orthorhombic Pb<sub>4</sub>Sn<sub>2</sub>Nb<sub>2</sub>O<sub>13</sub> (space group Imm2, No. 44) was studied in GGA-PBEsol, where its atomic volume equals 14.2 Å^3/atom.
Within GGA-PBE, monoclinic germanium carbide (space group Pm, No. 6) is found to have an atomic volume of 12.8 Å^3/atom.
Within PET-OMat-S+D3(BJ) (machine-learned potential), trigonal WSSe (space group P-3m1, No. 164) (+1.2% biaxial strain in the (0001) plane) is found to have an atomic volume of 19.1 Å^3/atom.
Tl2SiF6 (space group Fm-3m) was studied in rev-vdW-DF2, where its atomic volume equals 17.2 Å^3/atom.
Within PBE+D3(BJ), rhombohedral Al<sub>2</sub>SeS (space group R3m, No. 160) (R3m order with 17% unlike pairs) is found to have an atomic volume of 22.9 Å^3/atom.
Within r²SCAN, TiHfO4 (space group F-43m) (-0.5% biaxial strain in the (001) plane) is found to have an atomic volume of 26.9 Å^3/atom.
tetragonal barium aluminum tantalate (space group P4/mmm, No. 123) was studied in SevenNet-0 (machine-learned potential), where its atomic volume equals 13.2 Å^3/atom.
Within rev-vdW-DF2, trigonal Al<sub>2</sub>NAs (space group P3m1, No. 156) (at 2 GPa) is found to have an atomic volume of 14.5 Å^3/atom.
Within LAK, monoclinic Au<sub>2</sub>P<sub>3</sub> (space group C2/m, No. 12) is found to have an atomic volume of 20.3 Å^3/atom. In the lab, it shows a volume of 18.77 Å³/atom (diffraction).
Within CHGNet 0.3.0+D3(BJ) (machine-learned potential), defect chalcopyrite mercury gallium selenide is found to have an atomic volume of 25.4 Å^3/atom.
Within r²SCAN, orthorhombic TiSi<sub>2</sub>O<sub>6</sub> (space group C222, No. 21) is found to have an atomic volume of 15.6 Å^3/atom.
Within r²SCAN, orthorhombic lithium metasilicate (space group Cmc2<sub>1</sub>, No. 36) (-3.6% biaxial strain in the (001) plane) is found to have an atomic volume of 9.2 Å^3/atom. In experiments on unstrained Li2SiO3 (Cmc21), the volume is 9.84 Å³/atom (diffraction).
spinel Sn3N4 (space group Fd-3m) was studied in GGA-PBEsol, where its atomic volume equals 13.2 Å^3/atom.
hexagonal TaNbC<sub>2</sub> (space group P-6m2, No. 187) was studied in PET-MAD-S 1.6 (machine-learned potential), where its atomic volume equals 13.1 Å^3/atom.
monoclinic WVO<sub>4</sub> (space group P2<sub>1</sub>/c, No. 14) was studied in GGA-PBE, where its atomic volume equals 11.0 Å^3/atom.
HfNi4Sn (space group F-43m) was studied in PET-OMAD-S (machine-learned potential), where its atomic volume equals 13.2 Å^3/atom.
Within SevenNet-l3i5 (machine-learned potential), trigonal HfMoN<sub>2</sub> (space group P-3m1, No. 164) is found to have an atomic volume of 11.2 Å^3/atom.
monoclinic calcium bromide chloride (space group P2/m, No. 10) (-2.4% biaxial strain in the (001) plane) was studied in MACE-MPA-0 (machine-learned potential), where its atomic volume equals 31.0 Å^3/atom.
Within r²SCAN, hexagonal indium bismuthide (space group P6<sub>3</sub>/mmc, No. 194) is found to have an atomic volume of 30.9 Å^3/atom. As measured, InBi (P4/nmm) has a volume of 29.88 Å³/atom (diffraction).
Within PET-OMAD-S+D3(BJ) (machine-learned potential), anatase-type zirconia is found to have an atomic volume of 14.0 Å^3/atom. In experiments on ZrO2 (P21/c), the volume is 11.74 Å³/atom (diffraction).
Within GGA-PBE, orthorhombic Ta<sub>2</sub>WGe<sub>6</sub> (space group C222, No. 21) (-4.5% uniaxial strain along [100]) is found to have an atomic volume of 15.7 Å^3/atom.
PdSb2 (space group Pa-3) was studied in DFT-LDA, where its atomic volume equals 22.0 Å^3/atom. In experiments on it, the volume is 22.45 Å³/atom (diffraction).
Within GGA-PBE, NaCl-type tin selenide (-1% biaxial strain in the (001) plane) is found to have an atomic volume of 27.2 Å^3/atom. Experiment gives unstrained SnSe (Fm-3m) a volume of 27.27 Å³/atom (diffraction).
trigonal InGa<sub>3</sub>Se<sub>3</sub>S (space group P3m1, No. 156) (-0.8% biaxial strain in the (0001) plane) was studied in PBE+D3(BJ), where its atomic volume equals 24.4 Å^3/atom.
monoclinic LaSbO<sub>3</sub> (space group P2<sub>1</sub>/m, No. 11) was studied in GGA-PBE, where its atomic volume equals 16.5 Å^3/atom.
Within GGA-PBEsol, rhombohedral AuAg<sub>2</sub>PdIn (space group R3m, No. 160) (-2.4% biaxial strain in the (0001) plane) is found to have an atomic volume of 16.9 Å^3/atom.
cubic NbTa (space group Pm-3m, No. 221) was studied in SCAN, where its atomic volume equals 17.7 Å^3/atom.
Within GGA-PBEsol, hcp iridium is found to have an atomic volume of 14.1 Å^3/atom. In experiments on Ir (Fm-3m), the volume is 14.15 Å³/atom (diffraction).
Sn2CdZnO4 (space group P4/mmm) was studied in GGA-PBEsol, where its atomic volume equals 13.8 Å^3/atom.
hexagonal BaAgBi (space group P6<sub>3</sub>/mmc, No. 194) (at 1.5 GPa) was studied in optB88-vdW, where its atomic volume equals 32.9 Å^3/atom. Measurements on BaAgBi (P63/mmc) at ambient pressure find a volume of 32.39 Å³/atom (diffraction).
monoclinic Ti<sub>4</sub>CN<sub>3</sub> (space group C2/m, No. 12) (+2% biaxial strain in the (010) plane) was studied in MACE-MPA-0 (machine-learned potential), where its atomic volume equals 9.9 Å^3/atom.
PtNi3Si4 (space group Pmc21) was studied in GGA-PBE, where its atomic volume equals 13.0 Å^3/atom.